Simulation summary

ordered ZnS<sub>0.5</sub>Se<sub>0.5</sub> in P3m1 by PBEsol -> calculated lowest direct bandgap 1.397 eV
SnHfSr<sub>2</sub>O<sub>6</sub> in C2/m by MS2 -> calculated lowest direct bandgap 4.598 eV
W<sub>3</sub>Ag<sub>2</sub>O<sub>9</sub> in P-3m1 by PET-OMAD-S (machine-learned potential) -> C<sub>44</sub> 152.4 GPa, polycrystalline Poisson's ratio ν (Hill average) 0.322, longitudinal sound speed in the polycrystalline material 6.434 km/s, shear sound speed (polycrystalline) 3.298 km/s, θ<sub>D</sub> from the mean sound velocity 475.4 K
Hf<sub>2</sub>ScLaO<sub>7</sub> in C2, +1.6% [010] uniaxial strain by CHGNet 0.3.0 (machine-learned potential) -> E(ε) − E(0) 0.647 meV atom⁻¹, applied uniaxial stress (σ > 0 for tension) 0.861 GPa
face-centered cubic Cu by PBE -> cell volume per atom 12.1 Å^3/atom [experiment: volume 11.83 Å³/atom (diffraction)]
ordered Ge<sub>0.25</sub>Si<sub>0.75</sub> in P3m1, -1.5% (0001) biaxial strain by CHGNet 0.3.0 (machine-learned potential) (remark: without LO-TO splitting) -> maximum zone-center phonon frequency (no LO-TO splitting) 401 cm⁻¹ [experiment: Ge0.25Si0.75 (diamond-type random alloy, Fd-3m): highest zone-centre phonon 502 cm⁻¹ (film, 300 K, Raman scattering)]
CoGe in R-3m, +0.5% (11-20) biaxial strain by PET-OMat-S (machine-learned potential) -> E(ε) − E(0) 0.401 meV atom⁻¹, mean in-plane stress σ<sub>∥</sub> (positive = tensile) 1.002 GPa
Eu2FeB4 in Ibam by PBE+U -> magnetic moment 2.38 μ_B/atom
CdCl2 in R-3m, +1% biaxial strain in the (0001) plane by PBE+D3(BJ) -> strain perpendicular to the (0001) plane -0.987 %
wurtzite ZnTe in P6<sub>3</sub>mc by WC -> cell volume per atom 27.9 Å^3/atom [experiment: volume 27.59 Å³/atom (diffraction)]
ZnHgSeTe in P3m1 by PBEsol -> C<sub>44</sub> 14.95 GPa, polycrystalline Poisson's ratio ν (Hill average) 0.345, longitudinal sound speed in the polycrystalline material 3.178 km/s, shear sound speed (polycrystalline) 1.547 km/s, θ<sub>D</sub> from the mean sound velocity 169.7 K
SnMgN<sub>2</sub> in R3m by r2SCAN (remark: doubtful: so small a gap may close between the k-points) -> calculated bandgap energy 0.02 eV [experiment: SnMgN2 (alloy, Fm-3m): band gap 2.3 eV]
W<sub>2</sub>RbO<sub>6</sub> in Fd-3m, +1.6% (001) biaxial strain by PET-OMAD-S (machine-learned potential) -> E(ε) − E(0) 5.754 meV atom⁻¹, mean in-plane stress σ<sub>∥</sub> (positive = tensile) 3.679 GPa
Li<sub>3</sub>Cl<sub>2</sub>F in I4/mmm by PBE+D3(BJ) -> electron effective mass 0.56 m_0
W in Im-3m by LDA -> bulk modulus B 336 GPa [experiment: bulk modulus 324 GPa]
double perovskite Ba2MgWO6 in Fm-3m, -0.8% biaxial strain in the (001) plane by PBEsol (remark: without LO-TO splitting) -> maximum zone-center phonon frequency (no LO-TO splitting) 817 cm⁻¹ [experiment: unstrained Ba2MgWO6 (Fm-3m): highest zone-centre phonon 812 cm⁻¹ (powder, Raman)]
Al<sub>2</sub>Co<sub>4</sub>NbTi in R-3m by r2SCAN -> magnetic moment 0.38 μ_B/atom
ScVMo2 in P2/m, +1.5% biaxial strain in the (010) plane by PET-MAD-S 1.6 (machine-learned potential) -> minimum optical phonon frequency ω<sub>min</sub> at the Γ point (imaginary modes negative) 149.6 cm⁻¹
LaSrRbTeO<sub>6</sub> in F-43m, at a pressure of 1.5 GPa by PBE -> electron effective mass 0.55 m_0
In<sub>4</sub>TeSe<sub>2</sub>S in P3m1, -3.6% [1-100] uniaxial strain by PBE+D3(BJ) -> average strain perpendicular to the loading direction 0.999 %
MoSTe, sheet, +1% biaxial strain in its plane by HSE06@PBE (remark: doubtful) -> electron affinity 3.10 eV
BAs in Fm-3m by PBEsol -> D(E) averaged from about 0.2 eV below to about 0.2 eV above E<sub>F</sub> 0.387 states/eV per atom, average v<sub>F</sub> 12.17 10⁵ m/s
WTi in Cmmm, +2% (001) biaxial strain by PBE (remark: without LO-TO splitting) -> maximum zone-center phonon frequency (no LO-TO splitting) 220 cm⁻¹
ordered Cu<sub>3</sub>Al<sub>0.5</sub>Ga<sub>0.5</sub> in Pmm2, at a pressure of 15 GPa by PBEsol -> cell volume per atom 11.1 Å^3/atom